DFT results

When a two-dimensional crystal of Cr3AlO4Cl4 is calculated with DFT (PBEsol), the electron affinity is 4.73 eV. We ran r2SCAN meta-GGA on a two-dimensional crystal of Zn3PbSi2Cl18 and found that its mean distance to the nearest neighbour is 2.324 Å, its height between the outermost atoms is 2.934 Å, its lattice constant a is 10.63 Å, its mean distance from Pb to its 6 nearest neighbours is 2.549 Å and its mean distance from Si to its 6 nearest neighbours is 2.225 Å. We ran DFT (PBE) on a neutral H interstitial in stumpflite (PtSb) (Sb-rich case, periodic cell with 32 atoms) and found that its formation energy is 1.06 eV. We ran DFT (PBEsol) on Co2PtAl in I4/mmm and found that its lowest optical phonon at the zone centre (negative if imaginary) is 157.1 cm⁻¹. When Al replacing Be in NaBeSb in P6_3/mmc, hexagonal ((0001)-oriented, in-plane biaxial strain of -1.6%, 1 of 8 sites doped) is calculated with PBEsol+D3 (remark: doubtful), the net spin moment of the cell is 0.491 μB and the largest spin moment on one atom is 0.037 μB. When Sn (β, I41/amd) is measured, the vacancy formation energy is 0.51 eV. We ran MACE-MPA-0 (machine-learned potential) on the neutral vacancy in gray tin (tin) (32-atom cell, μi = μi(pure element)) and found that its formation energy is 1.01 eV. When a two-dimensional crystal of Ti2N2ClBr in Pmm2, orthorhombic (1-layer-thick film) is calculated with DFT-LDA (remark: doubtful), the electron affinity is 5.66 eV. We ran DFT (PBE) on Re3Ir in I4/mmm, tetragonal and found that its density of states within about 0.2 eV of the Fermi level is 0.735 states/eV per atom and its mean Fermi velocity is 5.734 10⁵ m/s. We ran r2SCAN meta-GGA on the (110) surface of WMo2 in I4/mmm (8.9 Å film) and found that its work function is 4.73 eV. When Ga4PAs2Sb in P-42m is calculated with r2SCAN meta-GGA, the hole mass (harmonic mean over directions) is 0.109 m_e, the shear modulus (Hill average) is 45.34 GPa, the Young's modulus (Hill average) is 111.7 GPa, the elastic constant C11 is 112.8 GPa, the elastic constant C12 is 47.81 GPa and the elastic constant C13 is 47.88 GPa. When a two-dimensional crystal of thallium(I) oxide in R-3m, rhombohedral (1-layer-thick film) is calculated with SevenNet-l3i5+D3(BJ) (machine-learned potential), the formation energy is -0.52 eV per atom. When a two-dimensional crystal of platinum disulfide in P-3m1, trigonal (1-layer-thick film) is calculated with DFT (PBE), the computed smallest direct gap is 1.924 eV. When HfZrTiN3 in C2, monoclinic is calculated with DFT-LDA, the density of states within about 0.4 eV of the Fermi level is 0.377 states/eV per atom. We ran DFT (PBEsol) on B substituting for Si (site 2 of 5) in Pb3Si5 in Pmm2 (1 in 20) and found that its density of states within about 0.4 eV of the Fermi level is 0.281 states/eV per atom. We ran PBE+D3(BJ) on the (101) surface of ZnGa2S4 in I-42m (18.6 Å film) and found that its electron affinity is 4.02 eV. When the (010) surface of HfTaSi in Amm2 (5.3 Å film) is calculated with DFT (PBEsol) (remark: doubtful: it includes the strain energy of another functional's geometry), the surface energy is 2.35 J/m². We ran DFT (PBE) on the (001) surface of BaNi2As2 in C2/m (4.0 Å film) and found that its density of states within about 0.2 eV of the Fermi level is 0.588 states/eV per atom. We ran r2SCAN meta-GGA on Mg replacing Ti in TiNbB2 in Amm2, orthorhombic (1/7 substitution) and found that its substitution energy is 2.70 eV. When the (0001) face of Au2Cu in P-3m1, trigonal (13.4 Å thick layer) is calculated with DFT (PBE), the computed band gap is 0.00 eV. We ran WC on a (110) film of CoSi2 (about 11 Å thick, with Pt for the outermost Si) and found that its work function is 5.12 eV. We ran r2SCAN meta-GGA on a (110) film of IrCoAl2 (about 8 Å thick, with Ag for the outermost Al) and found that its density of states within about 0.2 eV of the Fermi level is 0.450 states/eV per atom, its spin polarisation near the Fermi level is -10.30 % and its largest spin moment on one atom is 1.973 μB. When a (111) film of LuGa3 (about 10 Å thick, with Al for the outermost Ga) is calculated with PBE+D3(BJ), the work function is 4.17 eV. When Cr replacing Mn in rutile manganese(II) fluoride in P4_2/mnm, tetragonal (1/8 substitution) is calculated with DFT (PBEsol), the net spin moment of the cell is 1 μB and the largest spin moment on one atom is 4.518 μB. We ran r2SCAN+rVV10 on a neutral S vacancy defect (site 2 of 3) in ordered ZnS0.75Se0.25 in P3m1, trigonal (calculated in a cell of 32 atoms) and found that its computed widest gap near the Fermi level is 1.573 eV and its computed gap between filled and empty levels is 1.573 eV. Experimentally, PtGe2 (Pnnm) has a = 5.779, b = 6.197, c = 2.914 Å (diffraction, on the paper's own axes). We ran DFT (PBEsol) on platinum digermanide in Pnnm, orthorhombic and found that its lattice constant a is 5.780 Å, its lattice constant b is 6.205 Å, its lattice constant c is 2.920 Å, its density is 10.80 g/cm³, its mean distance to the nearest neighbour is 2.500 Å and its shortest distance between two atoms is 2.500 Å. In the lab, WO2 (δ, P21/c) shows a density of 10.82 g/cm³ (theoretical (X-ray) density). When rutile WO2 in P42/mnm is calculated with DFT (PBE), the lattice constant a is 4.994 Å, the lattice constant c is 2.703 Å, the density is 10.63 g/cm³, the mean distance to the nearest neighbour is 1.982 Å and the shortest distance between two atoms is 1.982 Å. When the (100) face of PtAuSn8 in C222, orthorhombic (9.7 Å thick layer) is calculated with DFT (PBEsol) (remark: doubtful: the cells may differ in a second way, such as a distortion that only some of them made, so their differences needn't come from the stated change), the density of states within about 0.2 eV of the Fermi level is 0.514 states/eV per atom. We ran DFT (PBE) on Mg2GeSiN4 in P2_1, monoclinic and found that its lattice constant a is 5.432 Å, its lattice constant b is 5.113 Å, its lattice constant c is 6.582 Å, its density is 3.731 g/cm³, its mean distance to the nearest neighbour is 1.864 Å and its β of the conventional cell is 90.14 °. When Ag2CdHgAs2S6 in P1, triclinic is calculated with DFT (PBEsol), the volume is 21.4 Å³ per atom. When a neutral As-on-Al antisite (next to 3 As and 1 P) in Al5PAs4 in I-4 (30-atom cell) is calculated with HSE06 hybrid DFT, the computed widest gap near the Fermi level is 1.064 eV and the computed gap between filled and empty levels is 0.807 eV. When neutral S on the W site (next to 3 S and 3 Se) in Nb2W2S5Se3 in P3m1, trigonal (calculated in a cell of 36 atoms) is calculated with DFT-LDA (remark: doubtful), the density of states within about 0.4 eV of the Fermi level is 0.470 states/eV per atom. When In3Ga2AlP6 in Pm, monoclinic is calculated with optB88-vdW, the hole mass (harmonic mean over directions) is 0.181 m_e.